* PdNb2 (C2/m, monoclinic): r2SCAN N(E) within ~0.4 eV of EF 0.732 states/eV per atom
* SrLiAs (P4/nmm, tetragonal): PBEsol V/N 22.9 Å3/atom; vs measured: SrLiAs (Pnma): volume = 23.13 Å³/atom (295 K, diffraction)
* NbTiY2Ge2 (P-4m2, tetragonal), on the lattice of Sc2TiNbGe2: LAK N(E) within ~0.2 eV of EF 0.734 states/eV per atom, highest spin moment of any atom 0.000 μB
* 1T-chromium ditelluride: rVV10+SOC calculated Eg 0.00 eV